Simulation summary

At the r²SCAN level, BP in P3m1, trigonal shows a theoretical widest gap near the Fermi level of 0.785 eV and a theoretical gap between filled and empty levels of 0.785 eV. Experiment gives BP (F-43m) a band gap of 2.0 eV (300 K).
At the GGA-PBEsol level, the TiBrCl(1 0 0) surface in P4/nmm, tetragonal (d$_{slab}$ = 9.2 Å) (remark: doubtful: the cells may differ in a second way, such as a distortion that only some of them made, so their differences needn't come from the stated change) shows an ionization potential of 3.76 eV.
At the GGA-PBEsol level, a neutral H interstitial in CaZnBiF in P4/nmm (32-atom cell) shows a theoretical widest gap near the Fermi level of 0.252 eV and a theoretical gap between filled and empty levels of 0.000 eV.
According to GGA-PBE, the (11-20) surface of HfMoN2 in P-6m2 (4.4 Å film) has an ionization potential of 3.49 eV.
According to vdW-DF-C09, a sheet of α-GeS (thickness of 3 layers) has an ionization potential of 4.85 eV. Experimentally, GeS (orthorhombic (GeS-type, Pnma)) has an ionisation energy of 5.7 eV (photoemission).
According to r2SCAN+rVV10, the zircon-type LuVO$_{4}$(1 1 0) surface in I4$_{1}$/amd, tetragonal (d$_{slab}$ = 7.5 Å) has an electron affinity of 4.86 eV.
At the RPBE level, Hf substituting for Ti in TiTaNbC3 in P3m1 (1 in 4) (remark: doubtful: it includes the strain energy of another functional's geometry) shows a substitution energy of -0.01 eV.
According to PW91, O substituting for N (next to 6 Nb) in TaNb3N4 in P-6m2 (25% O) has a density of states within about 0.4 eV of the Fermi level of 0.371 states/eV per atom.